Simulation summary

YHg in Pm-3m, No. 221, +1% equibiaxial strain in (001) by rSCAN => mean atomic volume 25.7 Å^3/atom; vs measured: unstrained YHg (Pm-3m): volume = 24.92 Å³/atom (diffraction)
rock-salt VN in Fm-3m by GGA-PBEsol => mean atomic volume 8.5 Å^3/atom; vs measured: volume = 8.79 Å³/atom (diffraction)
As8Te9 in R-3m by PBE+D3(BJ) => DOS near EF (about ±0.4 eV) 0.185 states/eV per atom
Hf2ZrNbSe8 in P-4m2, No. 115 by r²SCAN (remark: doubtful: it includes the strain energy of another functional's geometry) => heat of formation -1.01 eV per atom
ZrGe2SiO8 in Cmmm, +1.6% biaxial strain in the (001) plane, other dimensions held by GGA-PBEsol => average nearest-neighbour interatomic distance 1.878 Å, shortest Ge nearest-neighbour distance 1.922 Å, first-shell Ge bond distance (max.) 1.943 Å
Zr6HfGeO16 in C2, No. 5 by MACE-MPA-0 (machine-learned potential) => mean atomic volume 11.6 Å^3/atom
Al3PAs2 in P3m1, No. 156, (0001) plane strained biaxially by +1.5%, remaining dimensions unchanged by GGA-PBEsol => total energy per atom referenced to zero strain 5.553 meV per atom, average in-plane normal stress (+ tensile, − compressive) 2.665 GPa
BSc2N3 in P3m1, No. 156 by SCAN => theoretical band-gap energy 2.46 eV
SnSi2GeO8 in C2, No. 5 by GGA-PBEsol => heat of formation -2.12 eV per atom
PbGeSiS6 in P2 by r²SCAN => theoretical band-gap energy 0.45 eV
CuAlTe2 in P3m1, No. 156 by PBE0 => theoretical band-gap energy 0.51 eV; vs measured: CuAlTe2 (I-42d): band gap = 2.06 eV
SrTiO2Se in Pmm2, No. 25 by DFT-LDA => min. optical phonon freq. at Γ (imag. as negative) -127.4 cm-1
CSi3 in Fmm2, No. 42 by GFN1-xTB (tight binding) => mean atomic volume 16.7 Å^3/atom
Ge2SiN4 in I-42d by HSE06@PBE => theoretical lowest direct bandgap 3.916 eV
SiC in P-6m2, No. 187 by PW91 => heat of formation 1.09 eV per atom; vs measured: SiC (phase not stated): formation enthalpy = -15 kcal/mol (298 K)
RuWO5 in Pmma, No. 51 by GGA-PBE => cell length a 6.922 Å, lattice parameter b 3.762 Å, c-axis lattice parameter 6.271 Å, ρ 7.421 g/cm^3, average nearest-neighbour interatomic distance 1.911 Å
Sr2TiSnO6 in I4/m by GGA-PBE => mean atomic volume 13.0 Å^3/atom
InBN2 in R3m, No. 160 by HSE06@PBE => theoretical band-gap energy 1.81 eV
SbMnSe3 in C2/m, No. 12 by rev-vdW-DF2 => ⟨d⟩ from the Sb site to its 5 NNs 2.946 Å
Ga2AlBN4 in P3m1, No. 156 by PET-OMAD-S (machine-learned potential) => min. optical phonon freq. at Γ (imag. as negative) 112.0 cm-1
MoRu in P-6m2, No. 187, +2.4% equibiaxial strain in (0001) by GGA-PBE => DOS near EF (about ±0.2 eV) 1.115 states/eV per atom, mean Fermi speed 4.327 10⁵ m/s, total energy per atom referenced to zero strain 27.72 meV per atom, average in-plane normal stress (+ tensile, − compressive) 11.47 GPa
ZrGeO4 in I-4m2, No. 119, +3% equibiaxial strain in (110) by r²SCAN => relative change in the (110) interplanar spacing -3.325 %
Cd2ZnS2Se in I-4m2, No. 119, +1% equibiaxial strain in (001) by GGA-PBEsol => relative change in the (001) interplanar spacing -1.386 %
Pb3Zr2O7 in I4/mmm, at 12 GPa by GGA-PBE => electron band mass 0.38 mₑ